L12 PuPt3: theory against experiment

Lattice constant a: calculated: DFT-PBEsol 4.078 Å | expt.: 4.107 Å (diffraction)